Simulation summary

Sn3Ge2Te10 [P-3m1] by rVV10 (remark: doubtful) -> c-axis lattice parameter 27.92 angstrom
Al5AsSb4 [I-4m2] by r²SCAN (remark: doubtful: two programs disagree under PBEsol) -> c-axis lattice parameter 30.36 angstrom
SnNa2GeCl6 [R3] by GGA-PBEsol (remark: doubtful) -> c-axis lattice parameter 18.71 angstrom
GeAs2Te4 [R-3m], -2.4% uniaxial strain along [1-100] by r2SCAN+rVV10 -> c-axis lattice parameter 40.70 angstrom, density ρ 6.326 g/cm³, average distance from each atom to its closest neighbor 2.848 angstrom, shortest center-to-vertex distance in the Te coordination polyhedron 2.799 angstrom, largest Te–ligand distance in the first coordination shell 2.991 angstrom, average Poisson strain 0.791 % [observed: unstrained GeAs2Te4 (trigonal, R-3m): a = 4.083, c = 40.38 Å, density = 6.26 g/cm³ (X-ray density)]
Al4CoRu2 [R-3m], uniaxially strained by +1% along [11-20] by r²SCAN -> c-axis lattice parameter 19.89 angstrom, density ρ 6.175 g/cm³, average distance from each atom to its closest neighbor 2.500 angstrom, shortest center-to-vertex distance in the Co coordination polyhedron 2.504 angstrom, largest Co–ligand distance in the first coordination shell 2.564 angstrom, average Poisson strain -0.289 %
NbCo2Si2 [I4/mmm], +0.8% equibiaxial strain in (100) by r²SCAN -> c-axis lattice parameter 9.781 angstrom, density ρ 6.986 g/cm³, average distance from each atom to its closest neighbor 2.324 angstrom, shortest center-to-vertex distance in the Si coordination polyhedron 2.204 angstrom, largest Si–ligand distance in the first coordination shell 2.333 angstrom, out-of-plane strain ε_⊥ for the (100) orientation -0.637 %
ZnGaInO4 [R3m], -1% equibiaxial strain in (10-10) by r²SCAN -> c-axis lattice parameter 25.55 angstrom, density ρ 6.411 g/cm³, average distance from each atom to its closest neighbor 1.977 angstrom, shortest center-to-vertex distance in the In coordination polyhedron 2.178 angstrom, largest In–ligand distance in the first coordination shell 2.205 angstrom, out-of-plane strain ε_⊥ for the (10-10) orientation 1.075 % [observed: ZnGaInO4 (amorphous): density = 5.9 g/cm³ (film, X-ray reflectivity)]
RhRuBa2Ge2 [P-4m2], uniaxially strained by +1% along [100] by GGA-PBEsol -> c-axis lattice parameter 8.240 angstrom, density ρ 6.777 g/cm³, average distance from each atom to its closest neighbor 2.746 angstrom, shortest center-to-vertex distance in the Ru coordination polyhedron 2.464 angstrom, largest Ru–ligand distance in the first coordination shell 2.479 angstrom, average Poisson strain -0.514 %
Zn4SeSPo2 [I-4], uniaxially strained by +1% along [110] by HSE -> c-axis lattice parameter 11.76 angstrom, density ρ 6.223 g/cm³, average distance from each atom to its closest neighbor 2.484 angstrom, shortest center-to-vertex distance in the Zn coordination polyhedron 2.384 angstrom, largest Zn–ligand distance in the first coordination shell 2.748 angstrom
CdB2PbO6 [R-3], -1.2% equibiaxial strain in (10-10) by r²SCAN -> c-axis lattice parameter 15.89 angstrom, density ρ 6.510 g/cm³, average distance from each atom to its closest neighbor 1.543 angstrom, shortest center-to-vertex distance in the B coordination polyhedron 1.374 angstrom, largest B–ligand distance in the first coordination shell 1.376 angstrom, out-of-plane strain ε_⊥ for the (10-10) orientation 1.065 %
SrB2PtO6 [R-3], +2% equibiaxial strain in (11-20) by r²SCAN -> c-axis lattice parameter 17.24 angstrom, density ρ 5.631 g/cm³, average distance from each atom to its closest neighbor 1.557 angstrom, shortest center-to-vertex distance in the B coordination polyhedron 1.376 angstrom, largest B–ligand distance in the first coordination shell 1.384 angstrom, out-of-plane strain ε_⊥ for the (11-20) orientation -1.569 %
AgNiC4N4 [Cmcm] by r2SCAN+D3(BJ) (remark: doubtful: two programs disagree under rVV10) -> c-axis lattice parameter 6.146 angstrom
BiVNbTi [I4/mmm], -0.5% equibiaxial strain in (100) by r²SCAN -> c-axis lattice parameter 11.91 angstrom, density ρ 9.211 g/cm³, average distance from each atom to its closest neighbor 2.784 angstrom, shortest center-to-vertex distance in the Bi coordination polyhedron 2.937 angstrom, largest Bi–ligand distance in the first coordination shell 2.978 angstrom, out-of-plane strain ε_⊥ for the (100) orientation 0.398 %
Pd2LaMgLi [I-4m2], uniaxially strained by -0.8% along [100] by r²SCAN -> c-axis lattice parameter 12.71 angstrom, density ρ 6.241 g/cm³, average distance from each atom to its closest neighbor 2.786 angstrom, shortest center-to-vertex distance in the La coordination polyhedron 3.143 angstrom, largest La–ligand distance in the first coordination shell 3.144 angstrom, average Poisson strain 0.268 %
IrBaSiO6 [P312], uniaxially strained by +1% along [11-20] by r²SCAN -> c-axis lattice parameter 5.795 angstrom, density ρ 6.029 g/cm³, average distance from each atom to its closest neighbor 1.907 angstrom, shortest center-to-vertex distance in the O coordination polyhedron 1.792 angstrom, largest O–ligand distance in the first coordination shell 1.937 angstrom, average Poisson strain -0.346 %
BiNd2O2 [I4/mmm] by GGA-PBEsol (remark: doubtful) -> c-axis lattice parameter 13.64 angstrom [observed: c = 13.67 Å (powder)]